DFT results

formula	symmetry	case	functional	result	observed
Ga₂AlN₃	Imm2	+2% biaxial strain parallel to (001), zero out-of-plane strain	M06	calculated band gap 4.1 eV	Ga2AlN3 (alloy, P63mc): band gap 4.09 eV (film, photoluminescence peak)
Zr₂AgIn	P4/mmm	-	PET-MAD-S 1.6 (machine-learned potential)	E_f -0.2 eV per atom	-